{"compound": "Mg₃Hf₂TiN₆", "space_group": "C2/m, no. 12", "system": "(100) slab, 19.8-Å-thick slab", "method": "hybrid DFT (HSE06)", "mean distance to the nearest neighbour [Å]": 2.128, "distance between the film's outermost nuclei [Å]": 17.67, "shortest distance between two atoms [Å]": 2.006}
{"compound": "GaB₂P₂Sb", "space_group": "P3m1, no. 156", "system": "neutral Ga monovacancy, 24-atom simulation cell", "method": "hybrid DFT (HSE06)", "calculated widest gap near the Fermi level [eV]": 0.382, "calculated gap between filled and empty levels [eV]": 0.000}
{"compound": "Pt₂AgGa₂", "space_group": "P4/mbm, no. 127", "system": "(100) slab, 11.1-Å-thick slab", "method": "hybrid DFT (HSE06)", "calculated band gap [eV]": 0.00}
{"compound": "orthorhombic lanthanum tantalate", "system": "Rh-on-Ta substitution, 1 out of 4", "method": "hybrid DFT (HSE06)", "calculated gap between filled and empty levels [eV]": 1.788, "net spin moment of the cell [μB]": 2, "largest spin moment on one atom [μB]": 1.134}
{"compound": "Ta₃Mn", "space_group": "P4/mmm, no. 123", "system": "Hf-on-Ta substitution (13-fold site), 1 out of 24", "method": "PET-OMat-S (machine-learned potential)", "substitution energy [eV]": 0.21}
{"compound": "FeAuZn", "space_group": "P4/nmm, no. 129", "system": "Ni-on-Fe substitution, 1 out of 8", "method": "PBEsol+DMFT", "largest lasting moment of a d shell in the paramagnet [μB]": 1.917, "largest instantaneous moment of a d shell [μB]": 2.378}
{"compound": "Y₂ScGe₂", "space_group": "P4/mbm, no. 127", "system": "(100) slab, 14.5-Å-thick slab", "method": "hybrid DFT (HSE06)", "density of states within about 0.2 eV of the Fermi level [states/eV per atom]": 0.505}
{"compound": "GeO₂ (germanium dioxide)", "space_group": "C2/m, no. 12", "system": "(001) slab, 10.5-Å-thick slab", "method": "SCAN+rVV10", "calculated band gap [eV]": 3.25, "lab value": "bulk GeO2 (rutile, P42/mnm): band gap 4.68 eV (10 K, optical absorption)"}
{"compound": "BaSr₂S₃", "space_group": "C2/c, no. 15", "method": "hybrid DFT (HSE06)", "calculated band gap [eV]": 3.32}
{"compound": "ZnCdHg₄S₂Se₄", "space_group": "Cm, no. 8", "method": "hybrid DFT (HSE06)", "remark": "doubtful: it includes the strain energy of another functional's geometry", "energy of mixing from CdHg2SSe2 and ZnHg2SSe2 in the Cmc21 structure [meV/atom]": 2.562}
{"compound": "MgCdHgS3", "space_group": "Cm", "system": "neutral Cd-on-Mg antisite (site 2 of 2), 24-atom cell, from the pure elements", "method": "optB86b-vdW", "remark": "doubtful: it includes the strain energy of another functional's geometry", "formation energy [eV]": 1.76}
{"compound": "Cd₄HgSe₅", "space_group": "I4̄m2, no. 119", "method": "r2SCAN+D3(BJ)", "calculated band gap [eV]": 0.63}
{"compound": "VRh", "space_group": "P4/mmm, no. 123", "system": "(101) slab, 4.3-Å-thick slab", "method": "r2SCAN+rVV10", "remark": "doubtful: the cells may differ in a second way, such as a distortion that only some of them made, so their differences needn't come from the stated change", "work function [eV]": 4.78}
{"compound": "MgCdZn2Te4", "space_group": "Pm", "system": "neutral Zn vacancy (site 1 of 2), 32-atom cell", "method": "DFT (r2SCAN)", "remark": "doubtful: the moment doesn't fit the electron count, so bands are partly filled on this k-mesh", "net spin moment of the cell [μB]": 1, "largest spin moment on one atom [μB]": 0.134}
{"compound": "MnPdP", "space_group": "P4/nmm, no. 129", "system": "(100) slab, 9.1-Å-thick slab", "method": "hybrid DFT (HSE06)", "density of states within about 0.2 eV of the Fermi level [states/eV per atom]": 0.189, "spin polarisation near the Fermi level [%]": 20.69, "largest spin moment on one atom [μB]": 4.055}
{"compound": "Al₃AsSb₂", "space_group": "I4̄m2, no. 119", "system": "(100) slab, 4.3-Å-thick slab", "method": "HISS", "remark": "doubtful: it includes the strain energy of another functional's geometry", "surface energy [J/m²]": 0.59}
{"compound": "CaLaSe2", "space_group": "P4/mmm", "system": "K substituting for La, 25% K", "method": "rSCAN", "density of states within about 0.4 eV of the Fermi level [states/eV per atom]": 0.289}
{"compound": "Ba₃AlSb₂O₉", "space_group": "P3̄m1, no. 164", "system": "C-on-O substitution (next to 2 Sb), 1 out of 18", "method": "hybrid DFT (HSE06)", "density of states within about 0.4 eV of the Fermi level [states/eV per atom]": 0.057}
{"compound": "Sr₆GeN₂", "space_group": "C2/m, no. 12", "system": "(010) slab, 7.9-Å-thick slab", "method": "PET-OMAD-S (machine-learned potential)", "surface energy [J/m²]": 0.30}
{"compound": "Ti₂Au₂C", "space_group": "R3̄m, no. 166", "method": "DFT (PBEsol)", "calculated band gap [eV]": 0.00}
{"compound": "Ba5Ta4O15", "space_group": "P-3m1", "system": "Re substituting for Ta (3-fold site), 1 in 4", "method": "hybrid DFT (HSE06)", "remark": "doubtful: it includes the strain energy of another functional's geometry", "substitution energy [eV]": 6.37}
{"compound": "NiV₂Se₄", "system": "(010) thin film, approximately 8 Å thick", "method": "DFT (PBEsol)", "density of states within about 0.2 eV of the Fermi level [states/eV per atom]": 0.803}
{"compound": "HfZrCSi", "space_group": "P4/mmm, no. 123", "system": "(110) slab, 7.5-Å-thick slab", "method": "hybrid DFT (HSE06)", "density of states within about 0.2 eV of the Fermi level [states/eV per atom]": 0.201}
{"compound": "AgVF₆", "space_group": "R3̄, no. 148", "system": "Hg-on-Ag substitution, 1 out of 4", "method": "DFT (r2SCAN)", "lattice constant a [Å]": 5.135, "change in volume per atom [%]": -0.378}